Computed values

| crystal | space group | experiment | method | result |
|---|---|---|---|---|
| perite (PbBiO2Cl) | - | a = 5.627, b = 12.425, c = 5.575 Å (diffraction, on the paper's own axes) | BLYP | cell parameter a 5.809 Å; b lattice parameter 13.203 Å; length of lattice vector c 5.738 Å |
| HgCl2 | Pnma, no. 62 | a = 12.735, b = 5.963, c = 4.325 Å (diffraction, on the paper's own axes) | r2SCAN-L | cell parameter a 12.913 Å; b lattice parameter 6.031 Å; length of lattice vector c 4.348 Å |
| cubic Laves phase HoPt2 | - | a = 7.591 Å (powder X-ray diffraction) | revTPSS | cell parameter a 7.577 Å |
| Li2Pd3B | P4332, no. 212 | a = 6.753 Å | RPBE | cell parameter a 6.879 Å |
| NaBa2Cu3S5 | C2/m, no. 12 | - | revPBE | cell parameter a 16.776 Å; b lattice parameter 5.645 Å; length of lattice vector c 10.521 Å; unit cell parameter beta 98.40 ° |
| CeIn3 | Pm-3m | a = 4.687 Å | r2SCANh | cell parameter a 4.716 Å |
| aragonite-type SrCO3 | - | a = 5.11 Å (oP20, on the paper's own axes) | r2SCAN+D3 | cell parameter a 5.944 Å; b lattice parameter 5.102 Å; length of lattice vector c 8.404 Å |
| V5Ge3 | I4/mcm | a = 9.55, c = 4.83 Å (W5Si3 type) | r2SCANh | cell parameter a 9.662 Å; length of lattice vector c 4.837 Å |